Calculated properties

formula	symmetry	case	theory	remark	result	measured
TiRh2Al(100) surface	I4/mmm	6.2-Å-thick slab	r2SCAN	-	nearest-neighbor distance averaged over all atoms 2.586 Å; vertical distance between the film's topmost and bottommost nuclei 4.364 Å; minimum atomic pair distance r_min 2.544 Å	-
PdBiSe	P3m1	neutral Se vacancy, 27-atom cell, chemical potentials of the pure elements	PET-MAD-S 1.6 (machine-learned potential)	-	defect formation enthalpy ΔH_f 1.66 eV	-
Y3PtPd2In3	P31m	neutral Pd vacancy, 27-atom cell, chemical potentials of the pure elements	PBEsol	-	defect formation enthalpy ΔH_f 2.25 eV	-
Ni2CuAl4(11-20) surface	R3m	5.5-Å-thick slab	PBEsol	doubtful: the k-mesh, or the interpolation on it, may be too coarse	density of electronic states g(E) within roughly 0.2 eV on either side of the Fermi level 0.611 states/eV per atom	-
Ta2Mo3	R-3m	neutral Ta vacancy, 35 atoms per supercell	r2SCAN	-	largest atomic shift in the host crystal 0.094 Å	-
ZrPbO4	I41md	-	HSE06	-	formation energy -2.17 eV atom⁻¹	-
NbV2Sn2S10	P-3m1	Hf substitutional on Sn, 1 in every 6 substituted	HSEsol	-	net spin magnetisation per cell 6.189 μB; maximum local spin moment 1.186 μB	-
β-InSe	P6_3/mmc	-	DD-PBE0	-	theoretical largest eigenvalue gap in the neighborhood of the Fermi level 1.266 eV; theoretical HOMO-LUMO gap 1.266 eV	band gap = 1.34 eV (single crystal, 17 K, optical absorption edge)
Sc6Au5Ga(010) surface	Cmmm	7.1-Å-thick slab	r2SCAN	-	nearest-neighbor distance averaged over all atoms 2.846 Å; vertical distance between the film's topmost and bottommost nuclei 4.774 Å; minimum atomic pair distance r_min 2.762 Å	-
K2Ni3Se4	Fddd	-	r2SCAN	-	formation energy -0.75 eV atom⁻¹	-
WSTe	-	sheet	HLE16	-	valence band maximum below the vacuum level 6.14 eV	-
RhCo2Ni3Al6	Amm2	Fe substitutional on Co (site 2 of 2), 1 in every 4 substituted	r²SCAN+rVV10	-	density of electronic states g(E) within roughly 0.4 eV on either side of the Fermi level 0.439 states/eV per atom	-